HgGaAlTeS2Se (P1) | GGA-PBEsol | atomic volume: 25.3 Å³/atom
As₂Ga₃N₂Sb (#156) | HISS (remark: doubtful: this method may have relaxed the cell to another structure than the given one) | atomic volume: 17.3 Å³/atom
Cu₃Mg₂P (#166) | GGA-PBEsol | atomic volume: 13.8 Å³/atom
rock-salt CNb (#225), +2% (110) biaxial strain | GGA-PBEsol | atomic volume: 11.3 Å³/atom; vs observed: unstrained CNb (Fm-3m): volume = 11.16 Å³/atom (diffraction)
BrLaO₄Sb₂ (#123) | r²SCAN | atomic volume: 17.4 Å³/atom
Be₃Te₅Zn₂ (#119) | DFT-LDA | atomic volume: 23.8 Å³/atom
B₂PSb (#160), +3% (0001) biaxial strain | r²SCAN | atomic volume: 15.6 Å³/atom
CaCuO2 (P4/mmm), -0.8% biaxial strain in the (110) plane | WC | atomic volume: 11.4 Å³/atom
F₃Lu (#221), R3̄c before relaxation | PET-OMat-S (machine-learned potential) | atomic volume: 19.2 Å³/atom
CuGaO₄Sn₂ (#12) | GGA-PBEsol | atomic volume: 13.8 Å³/atom
Cr₂O₆SbSc (#146) | PET-OMat-S (machine-learned potential) (remark: not the ground state) | atomic volume: 11.6 Å³/atom
rock-salt OZr (#225) | HISS+SOC | atomic volume: 11.7 Å³/atom; vs observed: volume = 12.33 Å³/atom (diffraction)
AsCu₃K₂PRb (#160) | MACE-MPA-0 (machine-learned potential) | atomic volume: 25.4 Å³/atom
Ni₂Si₂Yb (#139) | MACE-MPA-0 (machine-learned potential) | atomic volume: 15.2 Å³/atom
Ba₂GePb (#5) | PET-OMat-S (machine-learned potential) | atomic volume: 38.7 Å³/atom
As₂Ga₃InP₂ (#8) | PET-OMAD-S (machine-learned potential) | atomic volume: 22.7 Å³/atom